First-principles data

## InGaAl2N4 (Pm)
PET-MAD-S 1.6 (machine-learned potential) results
average volume per atom: 12 Å3/atom

## TiCrC (P3m1)
MACE-MPA-0 (machine-learned potential) results
average volume per atom: 11 Å3/atom

## quartz (SiO2) (P3121)
r²SCAN results
average volume per atom: 13 Å3/atom
experiment: volume = 12.56 Å³/atom (diffraction)

## GaAl2Sb2As (Cm)
GGA-PBEsol results
average volume per atom: 27 Å3/atom

## Hf2PtNiSi2 (P21/m)
MACE-MPA-0 (machine-learned potential) results
average volume per atom: 16 Å3/atom

## antifluorite K2ReBr6, +1% biaxial strain in the (111) plane
GGA-PBE results
remark: not the ground state
average volume per atom: 34 Å3/atom
experiment: unstrained K2ReBr6 (Fm-3m): volume = 31.65 Å³/atom (diffraction)

## Sb2AlAs3 (P3m1)
GGA-PBEsol results
average volume per atom: 29 Å3/atom

## AlB3N3P (Imm2), at 3 GPa
GFN1-xTB (tight binding) results
average volume per atom: 10 Å3/atom